We ran DFT-PBEsol on VPd [P4/mmm] and found that its ρ(300 K) is 16.1 μΩ-cm.
We ran evGW0@r2SCAN on YZnAsO [P4/nmm] and found that its calculated bandgap is 1.91 eV. In experiments on it, the band gap is 1.9 eV (optical).